Calculated properties

DFT (r2SCAN) predicts that the (110) surface of Bi3ScO6 (Ia-3) has a surface energy γ of 0.3 J/m². HSEsol gives orthorhombic lanthanum orthotantalate (Pbca, no. 61) a calculated direct band gap of 4.05 eV, a calculated band-gap energy (incl. SOC) of 4.04 eV, a density ρ of 7.86 g cm⁻³ and an E<sub>hull</sub> (compound itself excluded from the hull) of 20 meV/atom. In experiments on LiTaO3 (R3c), the volume is 10.57 Å³/atom (293 K, diffraction). DFT (r2SCAN) gives ferroelectric lithium metatantalate (R3c, no. 161) a cell volume per atom of 11 A^3/atom. DFT (r2SCAN) gives monoclinic Sc<sub>16</sub>Co<sub>24</sub>Ir<sub>7</sub>Pd (C2/m, no. 12) a calculated band gap E<sub>g</sub> of 0.0 eV.